Calculated properties

PBEsol gives ScNiSb [F-43m] (lattice fixed to that of ScPdSb) a computed band gap of 0.22 eV. Experiment gives unstrained ScNiSb (F-43m) a band gap of 0.38 eV (Arrhenius fit of resistivity).

PBEsol predicts that LiF (at 4.5 GPa) has a computed band gap of 9.48 eV. In experiments on LiF (Fm-3m) at ambient pressure, the band gap is 14.0 eV.

TPSS gives tetragonal PtS (at 10 GPa) a computed band gap of 0.57 eV. In the lab, PtS (P42/mmc) at ambient pressure shows an optical gap of 0.8 eV (300 K, direct).

PBEsol gives NbCu3 [Pm-3m] (lattice fixed to that of NbZn3) a computed band gap of 0.00 eV.